Calculated properties

* cubic YWF6 in Fm-3m: PBEsol Poisson's ratio (Voigt–Reuss–Hill average) 0.380
* tetragonal WMo8 in I4/mmm: PBEsol lowest zone-center optical phonon frequency (negative if imaginary) 126.0 cm-1
* tetragonal ordered Rb1.5K0.5S in P-4m2: PBEsol C13 11.04 GPa, C33 32.28 GPa, C44 6.87 GPa, Poisson's ratio (Voigt–Reuss–Hill average) 0.303, polycrystalline P-wave velocity 3.268 km/s, polycrystalline transverse sound velocity 1.737 km/s
* orthorhombic Sc2Ru3In in Cmmm: PBEsol incompressibility 167 GPa
* tetragonal Ag2HgGeTe4 in I-42m: PBEsol ω_max(Γ) of the simulation cell 214.5 cm-1
* orthorhombic Ca4MgS5 in Immm: PBEsol (remark: doubtful) conduction-band effective mass 0.41 m_0
* Lu2PtAl3 in R-3m: LDA enthalpy of formation -0.80 eV per atom
* cubic ZrFe2Ga in Fm-3m: PBEsol elastic-constant Debye temperature T_D 455.4 K
* cubic ordered Hf0.75Ti0.25C in Pm-3m: PBEsol density of states within about 0.2 eV of the Fermi energy 0.136 states/eV per atom, VRH shear modulus G 188.8 GPa, Hill-averaged Young's modulus 452.2 GPa, C11 534.2 GPa, C12 107.0 GPa, C44 173.8 GPa
* tetragonal CsMgTlF4 in I4mm: vdW-DF-cx (remark: without LO-TO splitting) ω_max(Γ) 438 cm-1
* monoclinic KNaZnS2 in C2/c: optPBE-vdW cell volume per atom 25.0 Å3/atom
* tetragonal Ca2Sn2SiP in P4mm: mBEEF density of states within about 0.2 eV of the Fermi energy 0.362 states/eV per atom
* cubic LiHfPtAl in F-43m: TASK harmonic average of the effective mass of holes over crystal directions 0.679 m_0
* tetragonal Rh4Pt in I4/m, at the lattice parameters of Rh4Ni: HSE06 lowest zone-center optical phonon frequency (negative if imaginary) 182.8 cm-1
* rhombohedral ordered Mg0.2Cd0.8Se0.4Te0.6 in R3m, pressurized to 6 GPa: LDA cell volume per atom 28.0 Å3/atom
* cubic ZnO2, +1% (001) biaxial strain: HSE06+BSE binding energy E_bind of the lowest momentum-direct exciton 1.028 eV, excitation energy of the lowest-lying bright excitonic state 3.546 eV, RI at 589 nm (incl. excitons) 1.907
* tetragonal Zn2SbBr in I-42d: PBEsol (remark: doubtful) total (electronic + ionic) dielectric constant 15.8
* trigonal TlMgScCl6 in P312: HSE06 calculated band gap 4.93 eV
* CsCl-type ScZn: AM05 density of states within about 0.2 eV of the Fermi energy 0.957 states/eV per atom, mean Fermi speed 3.376 10⁵ m/s
* Mg3Zn4S5Se2 in R3m, +1.2% shear strain between [0001] and [11-20]: LMBJ calculated band gap 3.38 eV
* tetragonal ordered Cd0.8Zn0.2S0.8Te0.2 in I-4m2: PET-MAD-S 1.6 (machine-learned potential) enthalpy of formation -0.78 eV per atom
* 2H-SnS2, +1.5% shear deformation between [0001] and [11-20]: r²SCAN calculated E_g (direct) 2.271 eV; vs lab value: unstrained SnS2 (P-3m1): smallest direct gap 2.88 eV (optical measurement)
* tetragonal CaMg2H6 in P4/mmm: r²SCAN calculated band gap 2.88 eV
* monoclinic Cu2CaSnSSe3 in Cm: HSE06 conduction-band effective mass 0.20 m_0